Simulation summary

Within PET-OMat-S+D3(BJ) (machine-learned potential), CdMgZn2Se4 (space group P3m1) is found to have an energy of formation of -0.7 eV per atom.

A 2D slab of SSeZr was studied in DFT-r2SCAN (remark: doubtful), where its ionization potential equals 6.0 eV.

CsSnIClBr (space group Pmm2) (2 + 2 superlattice) was studied in PET-OMat-S (machine-learned potential), where its energy of formation equals -1.3 eV per atom.

Within r²SCAN+rVV10, a 2D slab of niobium disulphide (two layers, parallel, S over S) is found to have a work function of 6.3 eV.

Within PBE0, NaAgIn2Se4 (space group Pc) (2 + 2 superlattice) is found to have a calculated band gap of 2.2 eV.

gallium antimonide was studied in PBE+D4, where its volume equals 29 Å³ per atom.

A 2D slab of SSeW (two layers, turned 180°, S over Se) was studied in DFT-HSE06 (remark: doubtful), where its ionization potential equals 4.8 eV.

Within PET-OMat-S (machine-learned potential), ordered Cd0.5Hg0.5S0.75Se0.25 (space group Pmm2) (2 + 2 superlattice) is found to have an energy of formation of -0.4 eV per atom.

CNNbTa (space group Pmm2) (2 + 2 superlattice) was studied in DFT-r2SCAN, where its density equals 11.14 g/cm³, its mean distance to the nearest neighbour equals 2.217 Å, its lattice constant a equals 3.000 Å, its lattice constant b equals 11.47 Å, its lattice constant c equals 5.197 Å and its mean distance from N to its 6 nearest neighbours equals 2.255 Å.

A sheet of GeSc2Se2Te2 (two layers, parallel, Se over Ge) was studied in DFT (LDA), where its binding energy of the two layers equals 0.206 J/m².

Within DFT (LDA), a sheet of MoTe2 (two layers, turned 180°, Te over a hollow) is found to have a calculated band gap of 1.1 eV.

NiSi2 (space group Fm-3m) was studied in PET-OMat-S (machine-learned potential), where its volume equals 13 Å³ per atom. Experiment gives it a volume of 13.17 Å³/atom (diffraction).

A sheet of VAsBr was studied in DFT (LDA) (remark: doubtful), where its work function equals 4.4 eV.

Within DFT-PBEsol, aluminum arsenide is found to have a shear modulus (Hill average) of 38.69 GPa, a Young's modulus (Hill average) of 97.72 GPa, an elastic constant C11 of 104.0 GPa, an elastic constant C12 of 51.00 GPa, an elastic constant C44 of 49.89 GPa and a Poisson's ratio (Hill average) of 0.263. Experimentally, AlAs (F-43m) has a shear modulus of 44 GPa, a Young's modulus of 116 GPa, a C11 of 119.3 GPa (zinc blende, 300 K), a C12 of 57.5 GPa (zincblende), a C44 of 59.4 GPa (cubic, 298 K) and a Poisson's ratio of 0.3 (zincblende).

TaWMo2As2P2 (space group Pm) (1 + 1 superlattice) was studied in SevenNet-l3i5 (machine-learned potential), where its volume equals 16 Å³ per atom.

TiGaAl2Sb2As2 (space group P-4m2) (2 + 2 superlattice) was studied in DFT-r2SCAN (remark: doubtful: it includes the strain energy of another functional's geometry), where its energy of formation equals -0.3 eV per atom.

A 2D slab of bismuth(III) selenide (two layers, parallel, Se over a deeper Se) was studied in DFT-HSE06, where its calculated smallest direct gap equals 0.950 eV.

ordered Cd0.75Zn0.25S0.5Se0.5 (space group Pm) was studied in DFT-PBE, where its calculated band gap equals 0.8 eV.

Within DFT-PBEsol, GaInN4ScY (space group R-3m) (2 + 2 superlattice) is found to have an energy of formation of -0.9 eV per atom.

Within DFT (LDA), a sheet of InGaSSe is found to have a calculated smallest direct gap of 1.820 eV.

Within r²SCAN+D3(BJ), Ag3Au3Sn2 (space group P-6m2) (remark: doubtful: it includes the strain energy of another functional's geometry) is found to have an energy of formation of 0.0 eV per atom.

Within DFT-PBE, ordered HfS0.5Se0.5Te (space group P3m1) is found to have a density of states within about 0.4 eV of the Fermi level of 0.216 states/eV per atom.

Within DFT-PBEsol, CoMn2NiSi2 (space group P-3m1) (2 + 2 superlattice) is found to have an energy of formation of -0.5 eV per atom.

Within DFT-PBEsol, AlNa6SnZn (space group C2/m) (2 + 2 superlattice) (remark: doubtful: it includes the strain energy of another functional's geometry) is found to have an energy of formation of 0.0 eV per atom.